Calculated properties

Q: What does r²SCAN+rVV10 give for chromium antimony triselenide (space group Pnma, orthorhombic)?
A: The maximum local magnetic moment is 2.91 μ_B, the saturation magnetization is 0.30 T and the energetic preference for ferromagnetism over the lowest-lying alternative ordering is 2 meV per magnetic atom.
In the lab, it shows a saturation moment per atom of 0.6 μB (polycrystal, saturation magnetisation by VSM at 1.8 K).

Task: estimate the r²SCAN+U result for Cr<sub>2</sub>O<sub>8</sub>VW (space group Imm2, orthorhombic).
Answer: maximum local magnetic moment 2.40 μ_B, saturation magnetization 0.66 T and energetic preference for ferromagnetism over the lowest-lying alternative ordering 10.2 meV per magnetic atom

Task: estimate the r2SCAN meta-GGA result for copper molybdate (space group I4<sub>1</sub>/a, tetragonal).
Answer: maximum local magnetic moment 0.65 μ_B, saturation magnetization 0.00 T and energetic preference for ferromagnetism over the lowest-lying alternative ordering -12 meV per magnetic atom

Q: What does r2SCAN meta-GGA give for CrMg<sub>2</sub>Pt<sub>3</sub> (space group P4/mmm, tetragonal)?
A: The maximum local magnetic moment is 3.16 μ_B, the saturation magnetization is 0.00 T, the Fermi-level spin polarization magnitude is 0.0 % and the energetic preference for ferromagnetism over the lowest-lying alternative ordering is -256.9 meV per magnetic atom.

Task: estimate the r²SCAN+U result for Cr<sub>2</sub>F<sub>6</sub>K (space group F222, orthorhombic).
Answer: maximum local magnetic moment 3.09 μ_B, saturation magnetization 0.00 T and energetic preference for ferromagnetism over the lowest-lying alternative ordering -6 meV per magnetic atom

Task: estimate the GGA-PBE result for europium(II) sulfate (space group Cmcm, orthorhombic).
Answer: maximum local magnetic moment 6.75 μ_B, saturation magnetization 0.83 T and energetic preference for ferromagnetism over the lowest-lying alternative ordering 0.0 meV per magnetic atom

Task: estimate the r²SCAN+U result for Fe5F14 (space group C2).
Answer: maximum local magnetic moment 4.08 μ_B, saturation magnetization 0.17 T and energetic preference for ferromagnetism over the lowest-lying alternative ordering -100 meV per magnetic atom

Task: estimate the r2SCAN meta-GGA result for AmAsS (space group P4/nmm, tetragonal).
Answer: maximum local magnetic moment 5.94 μ_B, saturation magnetization 1.07 T, Fermi-level spin polarization magnitude 92 % and energetic preference for ferromagnetism over the lowest-lying alternative ordering 6 meV per magnetic atom

Task: estimate the r2SCAN meta-GGA result for UFeSi2 (space group Pbcm).
Answer: maximum local magnetic moment 1.94 μ_B, saturation magnetization 0.00 T, Fermi-level spin polarization magnitude 0.0 % and energetic preference for ferromagnetism over the lowest-lying alternative ordering -15 meV per magnetic atom

Task: estimate the r²SCAN+U result for F<sub>2</sub>FeK<sub>2</sub>O<sub>4</sub>S (space group P-1, triclinic) (remark: the magnetic order is undecided).
Answer: maximum local magnetic moment 3.43 μ_B, saturation magnetization 0.29 T and energetic preference for ferromagnetism over the lowest-lying alternative ordering 0.0 meV per magnetic atom

Task: estimate the r²SCAN+rVV10 result for As<sub>4</sub>Cs<sub>2</sub>Mn<sub>7</sub>Te<sub>2</sub> (space group Cmm2, orthorhombic) (remark: the magnetic order is undecided).
Answer: maximum local magnetic moment 4.14 μ_B and saturation magnetization 0.15 T

Task: estimate the r²SCAN+rVV10 result for GdI<sub>5</sub>Zn (space group Cc, monoclinic) (remark: the magnetic order is undecided).
Answer: maximum local magnetic moment 7.00 μ_B, saturation magnetization 0.29 T and energetic preference for ferromagnetism over the lowest-lying alternative ordering 0.0 meV per magnetic atom